Simulation summary

crystal  symmetry  theory  remark  result  measured
PtTe5  #11  r²SCAN+rVV10  -  ρ 7.57 g/cm^3; decomposition energy (negative if stable) 101 meV atom⁻¹; energy of cohesion 3.19 eV per atom; DOS(EF) 0.46 per eV per atom  -
CrLa3S6  #58  r²SCAN  -  G-modulus 39 GPa; E 101 GPa  -
AuRa  #63  r²SCAN  -  ρ 9.65 g/cm^3; decomposition energy (negative if stable) -23 meV atom⁻¹; energy of cohesion 3.15 eV per atom; DOS(EF) 0.62 per eV per atom  -
Hf3O10Pt2(001) surface  #12  r²SCAN  -  surface energy per unit area 1.29 J m⁻²  -
O20Sn7Ti3  #65  r²SCAN  without LO-TO splitting  highest optical phonon frequency at Γ 773 cm^-1  -
MnSiP5  Cm  GGA-PBEsol  -  bulk modulus K 143 GPa  -
antifluorite Be2B  Fm-3m  r²SCAN  -  atomic volume 8.0 Å³/atom  volume = 8.49 Å³/atom (diffraction)
Bi3NaSe4  #221  r²SCAN+rVV10, from the optical spectrum  -  free-carrier plasma energy 5.99 eV  -
ordered SrMg2In0.75Ga0.75Al0.5N4  #6  r²SCAN  -  magnetic moment 0.00 μ_B/atom  -
AgIr2Sb2ScSnZr2  #44  HSEsol  -  E_form -0.94 eV per atom  -
I3Y  #167  G0W0 with spin-orbit coupling  -  calculated electronic band gap 4.16 eV  -
GaLiO2  #122  r²SCAN  -  G-modulus 48 GPa; E 125 GPa  -